r2SCAN gives tetragonal Ga$_2$ZnIr$_2$Co$_2$Cr (space group P4mm) a volume per atom of 12.6 A^3/atom. HSE06+D3 gives C6F4I2 (space group P21/c) (+1% biaxial strain in the (001) plane) a volume per atom of 18.8 A^3/atom. Experimentally, unstrained C6F4I2 (P21/c) has a volume of 17.39 Å³/atom (180 K, diffraction). PET-OMat-S (machine-learned potential) predicts that AlGaSSe2 (space group P43) has a volume per atom of 28.5 A^3/atom. r2SCAN gives rhombohedral ordered In$_{0.5}$Ga$_{0.5}$Se (space group R-3m) a volume per atom of 23.9 A^3/atom. PBEsol gives Cs2LiMnH6 (space group P-3m1) a volume per atom of 15.7 A^3/atom. PBEsol gives A15 Nb$_3$Te a volume per atom of 17.8 A^3/atom. MACE-MPA-0 (machine-learned potential) gives orthorhombic RuTiBa$_4$O$_8$ (space group Cmmm) (-1% uniaxial deformation along [010]) a volume per atom of 15.8 A^3/atom. PET-OMat-S (machine-learned potential) gives Gd2S3-type Y$_2$O$_3$ (-3% uniaxial deformation along [010]) a volume per atom of 12.8 A^3/atom. Measurements on unstrained Y2O3 (Ia-3) find a volume of 14.89 Å³/atom (diffraction). PET-OMat-S (machine-learned potential) predicts that trigonal BiAlKH (space group P3m1) has a volume per atom of 27.6 A^3/atom. r2SCAN predicts that tetragonal ScNdSb (space group I4/mmm) has a volume per atom of 28.3 A^3/atom. PET-OMAD-S (machine-learned potential) gives tetragonal Al$_2$ZnLaGe (space group I4mm) a volume per atom of 19.4 A^3/atom. PET-OMat-S (machine-learned potential) gives cubic RhMo$_3$ (space group Pm-3n) a volume per atom of 15.4 A^3/atom.